Calculated properties

PBE run on Ti6AlSiC4 [P-6m2], -1% uniaxial strain along [11-20] finished: cell volume per atom = 12.3 Å^3/atom
SevenNet-l3i5+D3(BJ) (machine-learned potential) run on Zn₄HfSiO₈ [#82] finished: cell volume per atom = 12.7 Å^3/atom
PBE run on pyrite-type nickel diarsenide finished: cell volume per atom = 16.2 Å^3/atom; vs expt.: volume = 16.01 Å³/atom (diffraction)
PET-MAD-S 1.6 (machine-learned potential) run on AlB4N5 [R3m], -2% biaxial strain in the (10-10) plane finished: cell volume per atom = 6.5 Å^3/atom
PET-MAD-S 1.6+D3(BJ) (machine-learned potential) run on ordered Ga₀.₂Al₀.₈P [#44] finished: cell volume per atom = 20.2 Å^3/atom
PBEsol run on cotunnite-type magnesium hydride finished: cell volume per atom = 8.1 Å^3/atom; vs expt.: MgH2 (P42/mnm): volume = 10.27 Å³/atom (diffraction)
PBE run on Ga₃BAs₄ [#215] finished: cell volume per atom = 21.2 Å^3/atom
PET-MAD-S 1.6 (machine-learned potential) run on MgSnGe₂Sb₄ [#8] finished: cell volume per atom = 26.4 Å^3/atom